{"formula": "strontium nickel fluoride SrNiF₆", "sg": "R3̄m", "case": "at 16 GPa", "xc": "DFT-PBEsol", "lowest zone-centre optic mode frequency (negative when imaginary) [cm^-1]": -114.7}
{"formula": "palladium tin sulfide PdSnS₂", "sg": "R3̄m", "xc": "PET-OMAD-S (machine-learned potential)", "bulk elastic modulus [GPa]": 97}
{"formula": "Al4 Cd1 Sb4 Te1", "sg": "R3m", "xc": "DFT-PBEsol", "remark": "without LO-TO splitting", "top zone-centre optical mode [cm^-1]": 326}
{"formula": "Ba3 Ge1 O5", "sg": "P4̄3m", "xc": "DFT-r2SCAN", "remark": "doubtful", "directionally averaged hole effective mass (harmonic mean) [m₀]": 1.080}
{"formula": "RbAsH2", "sg": "Cm", "case": "on the lattice of CsAsH2", "xc": "DFT-r2SCAN", "lowest zone-centre optic mode frequency (negative when imaginary) [cm^-1]": 31.57}
{"formula": "titanium tantalum antimonide TiTaSb", "sg": "I4/mmm", "xc": "DFT-r2SCAN", "lattice constant a [Å]": 4.034, "unit cell dimension c [Å]": 14.33, "density ρ [g/cm³]": 9.982, "average nearest-neighbor distance [Å]": 2.813, "shortest Ta–neighbor distance in the first coordination shell [Å]": 2.853, "maximum distance from Ta to its first-shell neighbors [Å]": 3.028}
{"formula": "C1 Si1 W2", "sg": "Pmc2₁", "xc": "DFT-PBEsol", "theoretical band gap [eV]": 0.0}
{"formula": "Sr-Ru-Pt compound Sr₈RuPt₃", "sg": "Pm3̄m", "xc": "DFT-PBEsol", "electronic density of states near the Fermi level (within about 0.4 eV) [states/eV per atom]": 0.706, "shear modulus (VRH average) [GPa]": 14.39, "Hill-averaged Young's modulus [GPa]": 38.14, "stiffness matrix element C11 [GPa]": 83.15, "stiffness matrix element C12 [GPa]": 13.10, "stiffness matrix element C44 [GPa]": 7.14}
{"formula": "cesium rubidium telluride CsRb₃Te₂", "sg": "P4̄m2", "xc": "DFT-HSE06", "theoretical band gap [eV]": 2.5}
{"formula": "Ta-Nb-W-Mo compound TaNbWMo", "sg": "I4/mmm", "xc": "r²SCAN+SOC", "formation energy per atom [eV/atom]": -0.1}
{"formula": "Cl1 H3 Si1", "sg": "Pmn2₁", "xc": "DFT (LDA)", "remark": "without LO-TO splitting", "top zone-centre optical mode [cm^-1]": 2179}
{"formula": "palladium nickel silicide PdNi₃Si₄", "sg": "Amm2", "case": "+1% biaxial strain in the (100) plane", "xc": "r²SCAN+rVV10", "theoretical band gap [eV]": 0.0}
{"formula": "Nb-Ag-Cu compound NbAg₂Cu", "sg": "P4/mmm", "case": "on the lattice of NbRu2Cu", "xc": "DFT-HSE06", "theoretical band gap [eV]": 0.0}
{"formula": "eta-Mn₃N₂", "case": "-1.5% biaxial strain in the (001) plane", "xc": "DFT-r2SCAN", "cell volume per atom [Å³/atom]": 10}
{"formula": "scandium aluminum nitride Sc₄AlN₅", "sg": "Immm", "xc": "r²SCANh", "theoretical band gap [eV]": 1.2}
{"formula": "CdZn3S4", "sg": "R3m", "case": "at 0.5 GPa", "experimental value": "Cd0.25Zn0.75S (alloy, P63mc): band gap 3.2 eV (film, optical absorption)", "xc": "DFT-r2SCAN", "theoretical band gap [eV]": 2.1}